## CuB2O4 (copper(II) metaborate) [C2/c]
r2SCAN+U results
volume: 8 Å³ per atom
experiment: CuB2O4 (I-42d): volume 8.82 Å³/atom (diffraction)

## TiO(SO3) [P2_12_12_1]
r2SCAN+U+rVV10 results
volume: 12 Å³ per atom

## Cu2GeO5 [P1]
r2SCAN results
volume: 11 Å³ per atom

## Y2Si5 [P2_1/m]
r2SCAN results
computed band gap: 0.0 eV

## BaMgVF6 [Cccm]
r2SCAN+U results
density: 4.08 g/cm³
energy above competing phases: 32 meV/atom

## MnTc3O8(111) [C222]
r2SCAN results
surface energy: 1.0 J/m²

## Co4Ga3 [I4/mmm], double counting: fixed, bands: pbesol, kelvin: 600
PBEsol+DMFT at 600 K with a fixed double counting, paramagnetic results
paramagnet's gap by DMFT: 0.0 eV
mass enhancement by DMFT: 2.36
electronic heat capacity coefficient γ by DMFT, per formula unit: 50.6 mJ/(mol K²)
paramagnet's largest lasting local moment along one axis by DMFT: 0.78 μB
largest instantaneous local moment along one axis by DMFT: 1.56 μB

## Li2Hf2RhPtAlSn [R3m]
HSE06 results
computed least direct gap: 1.82 eV
computed band gap with spin-orbit coupling: 1.70 eV

## TiV2O6 [Pbcn]
r2SCAN+U results
density: 4.55 g/cm³
energy above competing phases: 18 meV/atom

## VRe2Mn [Fm-3m], double counting: fixed, bands: r2scan, kelvin: 600
r2SCAN+DMFT at 600 K with a fixed double counting results
magnetic ions' share of the states at the poorer edge of the gap by DMFT, taken as 0 if there is no gap or a wide band sets it: 0.00 %

## Mn3Ti2TcO9(01-12) [P3c1]
r2SCAN+U results
surface energy: 1.3 J/m²

## Tl6Se2S [P31m]
HSE06+D3 results
net moment: 0.0 μB per atom